DFT results

[r2SCAN+rVV10] Ag8Cd4PdGe3Te12Se4 (space group Cm): calculated E_gap = 0.00 eV
[HSE06] Cd3Te4Zn (space group I-42m, no. 121): calculated E_gap = 1.64 eV
[HSE06] BeCd3S4 (space group I-42m, no. 121): calculated E_gap = 2.70 eV
[r2SCAN+rVV10] I5NORb2Ru (space group Pnma, no. 62): calculated E_gap = 1.58 eV
[r2SCAN] Mo4O11 (space group P21/c): calculated E_gap = 0.00 eV
[HSE06] AgF6LiTi (space group P321, no. 150): calculated E_gap = 4.07 eV
[HSE06 with spin-orbit coupling] LiInS2 (space group Pna21): calculated E_gap = 3.33 eV; vs lab value: band gap = 3.57 eV (orthorhombic wurtzite-type (beta-NaFeO2 type), single crystal, 300 K, optical absorption edge)
[HSE06] LaTe4Tl (space group P4/nbm, no. 125): calculated E_gap = 0.81 eV
[HSE06] GaHf6N3 (space group P21/m): calculated E_gap = 0.00 eV
[evGW0] 1T-HfSe2 (space group P-3m1): calculated E_gap = 1.41 eV; vs lab value: band gap = 1.13 eV (CdI2 type, indirect, optical absorption)
[HSE06] MgS5Zn4 (space group I-4, no. 82): calculated E_gap = 3.64 eV
[r2SCANh] Sr24CrW7O48 (space group P-1): calculated E_gap = 2.09 eV
[HSE06] As12Ge7P4RuZn8 (space group P1, no. 1): calculated E_gap = 1.01 eV
[DD-r2SCANH with spin-orbit coupling] La2O4Zn (space group Cmce, no. 64): calculated E_gap = 3.96 eV
[HSE06] Be7CaCd24O32 (space group Cm, no. 8): calculated E_gap = 1.89 eV
[r2SCAN] Ti64Ni (space group P-6m2), no spin: calculated E_gap = 0.00 eV
[QSGW] Ge2TeSe (space group R-3m): calculated E_gap = 0.47 eV
[DD-r2SCANH] Al7N8Sc (space group Cm, no. 8): calculated E_gap = 6.25 eV
[HSE06] AgInTe3Zn (space group I-42d, no. 122): calculated E_gap = 1.23 eV
[HSE06] Cu2MgSSiTe3 (space group Cm, no. 8): calculated E_gap = 1.78 eV
[r2SCAN] O12P3ScW (space group R-3, no. 148): calculated E_gap = 2.84 eV
[HSE06] Na2S3Zn2 (space group P21/c, no. 14): calculated E_gap = 3.20 eV; vs lab value: Na2S3Zn2 (C2/c): band gap = 3.6 eV (powder, diffuse reflectance)
[HSE06] CdGe2O5 (space group P-1, no. 2): calculated E_gap = 3.56 eV
[HSE06] Ca2O8Te3 (space group C2/c, no. 15): calculated E_gap = 4.94 eV
[r2SCAN] C5Ca4CuNi2 (space group C2/m, no. 12): calculated E_gap = 0.00 eV
[HSE06] BaCuF4 (space group I4/mcm, no. 140): calculated E_gap = 5.43 eV
[r2SCAN] Ba12MnO28Ru3 (space group P1, no. 1): calculated E_gap = 0.00 eV
[r2SCAN] Al2CePt3 (space group P6/mmm, no. 191): calculated E_gap = 0.00 eV
[DD-r2SCANH with spin-orbit coupling] Al2InN3 (space group Cmc21, no. 36): calculated E_gap = 4.13 eV
[HSE06] Gd2O4Sr (space group Pnma, no. 62): calculated E_gap = 5.07 eV
[HSE06] In3Os (space group P42/mnm, no. 136): calculated E_gap = 0.79 eV
[HSE06] Al2CaO7Sb2 (space group R32, no. 155): calculated E_gap = 4.25 eV